Calculated properties

Al4PSb3 (space group Pmm2), +2% (001) biaxial strain / PET-OMat-S (machine-learned potential) (remark: without LO-TO splitting) / highest Γ-point phonon frequency: 376 1/cm
In4Te2SeS (space group P3m1) / PBE+D3(BJ) (remark: without LO-TO splitting) / highest Γ-point phonon frequency: 229 1/cm
trigonal Te (space group P3221), under uniaxial strain of -1.6% in the [1-100] direction / revPBE (remark: doubtful: the differences between the cells may be largely numerical noise or rounding; without LO-TO splitting) / highest Γ-point phonon frequency: 140 1/cm; vs experiment: unstrained Te (crystalline tellurium, P3121): highest zone-centre phonon = 142 cm⁻¹ (Raman scattering)
Ta2Mo3CN4 (space group P3m1) / PET-OMat-S (machine-learned potential) (remark: without LO-TO splitting) / highest Γ-point phonon frequency: 696 1/cm
Pd2Te2SeS (space group Pm) / PET-MAD-S 1.6 (machine-learned potential) (remark: without LO-TO splitting) / highest Γ-point phonon frequency: 246 1/cm
PbCl2, sheet, +1.5% biaxial strain in its plane / PET-OMat-S (machine-learned potential) (remark: without LO-TO splitting) / highest Γ-point phonon frequency: 166 1/cm
InGa2AlAs4 (space group P-4m2), under uniaxial strain of -1.2% in the [100] direction / GFN1-xTB (tight binding) (remark: without LO-TO splitting) / highest Γ-point phonon frequency: 334 1/cm
YPtBi (space group F-43m), -0.8% uniaxial strain along [001] / MACE-MPA-0+D3(BJ) (machine-learned potential) (remark: without LO-TO splitting) / highest Γ-point phonon frequency: 161 1/cm